First-principles data

r2SCAN gives ScTi2Co3 [P4/mmm] a volume per atom of 14.1 Å^3/atom.
r2SCAN gives FeNi7 [P4/mmm] a volume per atom of 10.7 Å^3/atom.
r2SCAN+rVV10 gives zinc blende GaAs [F-43m] a volume per atom of 22.5 Å^3/atom. When it is measured, the volume is 22.59 Å³/atom (diffraction).
r2SCAN gives stannite Cu2HgSnSe4 [I-42m] a volume per atom of 24.7 Å^3/atom. Experiment gives it a volume of 24.25 Å³/atom (diffraction).
r2SCAN predicts that Cd2ZnSe2S [Cmc21] has a volume per atom of 25.4 Å^3/atom.
r2SCAN predicts that spinel Y2MgSe4 has a volume per atom of 28.1 Å^3/atom.
r2SCAN predicts that MgPtO3 [R3c] has a volume per atom of 10.5 Å^3/atom.
HSE06 gives YInO3 [Pm-3m] a volume per atom of 13.5 Å^3/atom. Measurements on YInO3 (P63cm) find a volume of 13.86 Å³/atom (diffraction).